Simulation summary

Task: estimate the r2SCAN result for SnSiO₄ (Pnc2).
Answer: formation energy -2.23 eV atom⁻¹

Task: estimate the PBE result for BaCd3O4 (Pm-3m).
Answer: K_0 96 GPa

Task: estimate the PBE0@PBE result for the (112̄0) surface plane of LaLuO₃ (lanthanum lutetium oxide) (P3m1) (5.6 Å film).
Answer: VBM depth below vacuum 5.83 eV

Q: What does vdW-DF2 give for selenium at the tellurium position (next to 2 Pb and 4 Sn) in PbSnTe₂ (P4/mmm) (1 in 16)?
A: The computed gap between the highest occupied and lowest unoccupied levels is 0.000 eV.

Task: estimate the LDA result for Ge₂Sb₂Se₅ (P3̄m1).
Answer: G_VRH 35.83 GPa, Young's modulus (Voigt–Reuss–Hill average) 87.40 GPa, C11 114.6 GPa, C12 27.64 GPa, C13 31.90 GPa and C33 67.68 GPa

Task: estimate the HSE06@PBE result for an atomically thin sheet of 4H-stannic sulfide (P6₃mc) (3 layers).
Answer: computed electronic band gap 2.12 eV
In the lab, bulk SnS2 (4-layer polytype, P63mc) shows a band gap of 2.22 eV (optical absorption).

Q: What does PBEsol give for CrF₂ (chromous fluoride) (P2₁/c) (under -1.2% of biaxial strain in the (100) plane)?
A: The lattice parameter a is 3.584 Å, the cell parameter along the b axis is 4.615 Å and the unit-cell parameter c is 5.446 Å.
Measurements on CrF2 (P21/c) find a = 3.513, b = 4.713, c = 5.565 Å (293 K, powder XRD, on the paper's own axes).

Q: What does PBEsol give for Ba₂Sn₂Hf₃ZrO₁₂ (Cm)?
A: The mean Zr–neighbor distance (6 nearest neighbors) is 2.099 Å and the mean Hf–neighbor distance (6 nearest neighbors) is 2.081 Å.